Calculated properties

PET-OMat-S (machine-learned potential) gives CoNiPt<sub>2</sub> (P4/mmm) a formation energy referenced to the P4/mmm phases of CoPt and NiPt of 5.069 meV per atom.
HSE predicts that Ga<sub>Zn</sub> (site 2 of 3) in ordered SrZn<sub>2</sub>In<sub>0.5</sub>Al<sub>1.5</sub> (C222) (1 out of 12) has a substitution energy E<sub>sub</sub> of -0.42 eV.
GGA-PBEsol gives the (001) surface of Ca4Sn2N (I41/amd) (14.3 Å film) an E<sub>surf</sub> of 0.62 J/m2.
rVV10 predicts that SeS (P1) has a cell length a of 4.161 Å, a unit-cell parameter b of 4.253 Å and a lattice constant c of 9.693 Å.
r2SCAN+rVV10 gives the WRu<sub>5</sub> (10-10) surface (P-62m) (12.2 Å thick) a workfunction of 4.54 eV.
vdW-DF3-opt1 gives ordered Sr<sub>0.5</sub>Ca<sub>0.5</sub>RhGe (P4mm) a heat of formation of -0.76 eV per atom.
r²SCAN predicts that F substituting for C in rock-salt HfC (Fm-3m) (3.7% F) has a cell length a of 4.647 Å, an average distance from the impurity site to the 6 nearest atoms of 2.458 Å and a ΔV/V (per-atom volumes) of 0.418 %.
HSE predicts that AgBC<sub>4</sub>N<sub>4</sub> (P-43m) has a computed widest DOS gap near the Fermi level E<sub>F</sub> of 6.116 eV and a computed electronic gap between occupied and empty levels of 6.116 eV.
r2SCAN+D3(BJ) gives Al<sub>Ga</sub> (next to 1 Ga and 3 Se) in ordered In<sub>0.25</sub>Ga<sub>0.75</sub>Se<sub>0.5</sub>S<sub>0.5</sub> (P-3m1) (1 out of 18) a substitution energy E<sub>sub</sub> of -0.32 eV.
PET-OMAD-S (machine-learned potential) gives the L-Mg<sub>2</sub>NF (001) surface (7.5 Å thick) an E<sub>surf</sub> of 0.91 J/m2.
r²SCAN predicts that wurtzite HgTe (P6<sub>3</sub>mc) has an atomic volume of 35.6 Å³/atom. When HgTe (F-43m) is measured, the volume is 33.50 Å³/atom (diffraction).
WC gives ZrIn<sub>2</sub>Al (I4/mmm) a density of states within about 0.2 eV of the Fermi energy of 0.348 states/eV per atom and an average band velocity magnitude at E<sub>F</sub> of 6.267 10⁵ m/s.
r²SCAN gives V<sub>Cu</sub>[0] in Mg<sub>2</sub>IrCuO<sub>6</sub> (R3) (40 atoms per supercell) a density of states within about 0.4 eV of the Fermi energy of 0.588 states/eV per atom.
TM gives Be<sub>Co</sub> in gamma′-TaCo<sub>3</sub> (16.7% Be doping) a density of states within about 0.4 eV of the Fermi energy of 0.525 states/eV per atom.
r2SCAN+D4 predicts that Ag<sub>4</sub>Al<sub>3</sub> (I4/mmm) (remark: doubtful) has a density of states within about 0.2 eV of the Fermi energy of 0.246 states/eV per atom.
HSE12s predicts that ordered Ba<sub>0.2</sub>Ca<sub>0.8</sub>Te (C2/m) has a computed electronic band gap of 2.25 eV.
r²SCAN predicts that S<sub>O</sub> (next to 4 Lu) in pyrochlore Lu<sub>2</sub>Ir<sub>2</sub>O<sub>7</sub> (1 out of 28) has a density of states within about 0.4 eV of the Fermi energy of 0.405 states/eV per atom.
LDA gives TaNi (P6<sub>3</sub>/mmc) a density of states within about 0.4 eV of the Fermi energy of 1.113 states/eV per atom.
r²SCAN predicts that Mg<sub>Si</sub> in FeB-type TiSi (6.25% Mg doping) has a cell length a of 6.530 Å, a unit-cell parameter b of 3.657 Å, a lattice constant c of 5.021 Å, an average distance from the impurity site to the 9 nearest atoms of 2.679 Å and a ΔV/V (per-atom volumes) of 1.692 %.
LDA predicts that Zn substituting for Mo in WC-type MoN (P-6m2) (5.56% Zn) has a density of states within about 0.4 eV of the Fermi energy of 0.499 states/eV per atom.
HSE gives Zr2Co3Al (P63/mmc) (remark: doubtful: the average over energy may be far from the value at the Fermi level itself, and can even change the other way) a density of states within about 0.4 eV of the Fermi energy of 0.518 states/eV per atom.
vdW-DF2 predicts that the Ta<sub>5</sub>Mo<sub>4</sub>Ni (101) surface (P4/mmm) (9.4 Å thick) (remark: doubtful: it includes the strain energy of another functional's geometry) has an E<sub>surf</sub> of 2.81 J/m2.
mBEEF predicts that the (001) surface of Pt8In (I4/mmm) (7.9 Å film) has a workfunction of 5.57 eV.
GGA-PBEsol predicts that Ag<sub>Ni</sub> in Pd<sub>4</sub>NiCuSn<sub>2</sub> (Pmmm) (1 out of 4) has a density of states within about 0.4 eV of the Fermi energy of 0.415 states/eV per atom.